Calculated properties

At the DFT-LDA level, ordered Hf0.5Zr0.5Mn2 (space group F-43m, No. 216) shows a net magnetic moment μ of 0.37 μB per atom.
At the SCAN level, AgNi7 (space group Fm-3m, No. 225) shows a net magnetic moment μ of 0.62 μB per atom.
At the DFT (PBEsol) level, Al2FeIr2PdTi2 (space group P-4m2, No. 115) (+2% biaxial strain in the (001) plane, other dimensions held) shows a net magnetic moment μ of 0.07 μB per atom.
At the DFT-LDA level, Pb2MnI6 (space group P-31m) shows a net magnetic moment μ of 0.56 μB per atom.
According to N12, Fe2Sb (space group P4/nmm) has a net magnetic moment μ of 1.31 μB per atom.
At the DFT (PBEsol) level, Mn8FeCoGa2 (space group P-1) (remark: doubtful) shows a net magnetic moment μ of 0.44 μB per atom.
According to DFT (PBEsol), IrMoO6Ru (space group P3m1, No. 156) (+0.5% biaxial strain in the (0001) plane) has a net magnetic moment μ of 0.21 μB per atom.
At the r2SCAN meta-GGA level, Li2MnSe4Sn (space group I-4, No. 82) (+3% biaxial strain in the (001) plane, other dimensions held) shows a net magnetic moment μ of 0.00 μB per atom.
Measurements on GdFe2 (Fd-3m) find a saturation moment per atom of 1.309 μB (polycrystal, 5 K, SQUID magnetometry). At the PBEsol+SOC level, GdFe2 (space group Fd-3m) (remark: not the ground state) shows a net magnetic moment μ of 3.34 μB per atom.
At the DFT-LDA level, HfS8V2W (space group Pmm2, No. 25) shows a net magnetic moment μ of 0.08 μB per atom.
According to HSE06 hybrid DFT, stannite CoCu2GeSe4 (on the lattice of Cu2CoSnSe4) has a net magnetic moment μ of 0.00 μB per atom.
At the r2SCAN+D3(BJ) level, Cs2F4V (space group I4/mmm, No. 139) shows a net magnetic moment μ of 0.00 μB per atom.